Ba2Co(PO4)2 (P21/c): theory against experiment

Volume
- calculated, r2SCAN+U: 14.71 Å³/atom
- measured: 14.55 Å³/atom (diffraction)